First-principles data

Compound, Space group, Method, Result, observed
BaZnOS, Cmcm, GGA-PBE, D_calc 5.22 g/cm³; energy above the convex hull of competing phases -23 meV/atom; cohesive energy per atom 4.09 eV atom⁻¹, -
Ag2PbO2 (silver plumbite), No. 15, r2SCAN+rVV10, D_calc 8.85 g/cm³; energy above the convex hull of competing phases 1 meV/atom; cohesive energy per atom 3.67 eV atom⁻¹, -
α-beryllium monoxide, -, r²SCAN, volume 7 Å^3/atom, volume = 6.90 Å³/atom (diffraction)
Mg4CdSeS4, No. 82, r²SCAN, magnetic moment 0.0 μB/atom, -